Calculated properties

Calculations on Pd₈NiPt₃ [P1] with HSE yield a calculated E_gap of 0.00 eV.

Calculations on the (101̄0) face of O3-LiMoO₂ (4.8 Å thick) with HSE yield a calculated E_gap of 0.00 eV.

With HSE, we obtain for the (11-20) surface of Cd2ZnSe3 [P3m1] (6.3 Å film) a calculated E_gap of 2.47 eV. In the lab, bulk Cd2ZnSe3 (alloy, P63mc) shows a band gap of 1.99 eV (295 K, photoluminescence).

Calculations on YSc₂Te₄ [C2/m] with r²SCAN yield a calculated E_gap of 0.00 eV.